DFT results

tetragonal CaCo2Ge2 (I4/mmm), at the lattice parameters of CaCo2Sn2 | HISS | theoretical VBM–CBM gap 0.0 eV
orthorhombic PdNi (Cmcm), ferromagnetic order | LAK | net magnetization 0.5 μB per atom
TiAg5 (Cmmm) | DFT (r2SCAN) | theoretical VBM–CBM gap 0.0 eV
orthorhombic Cs2AuBi (Cmcm) | hybrid DFT (HSE06) | average electron effective mass 0.22 m_0
monoclinic Zr2SnSSe5 (Cm), +1.6% equibiaxial strain in (001) | r2SCAN+D3(BJ) | atomic volume 26 Å3/atom
orthorhombic Mo3Pt4Co (Cmm2) | rVV10 | atomic volume 16 Å3/atom
trigonal Co5Pt4Ni (P3m1) | DFT (PBEsol) | mass density 14.91 g/cm^3 | mean distance to the closest neighbouring atom 2.513 Å | a-axis lattice constant 2.641 Å | lattice parameter c 20.90 Å | ⟨dNN⟩ (Pt site, 12-fold coordination) 2.667 Å
rhombohedral Pt4Cu3 (R3), -1.5% strain applied along the [1-100] axis | WC | theoretical VBM–CBM gap 0.0 eV
rhombohedral PdNi3GeSi3 (R3) | SevenNet-0 (machine-learned potential) | bulk modulus B 161 GPa
orthorhombic molybdic oxide (Cmcm), -0.5% strain applied along the [010] axis | BEEF-vdW (remark: doubtful: it relaxed to a cell whose proportions differ from the given one's by over 8%) | atomic volume 14 Å3/atom [experiment: unstrained MoO3 (Pnma): volume 12.68 Å³/atom (diffraction)]
trigonal LaYCu2O4 (P-3m1) | DFT (PBEsol) | average electron effective mass 0.85 m_0
Na2LaScTe4 (P2/m) | DFT (PBEsol) (remark: doubtful) | average electron effective mass 0.55 m_0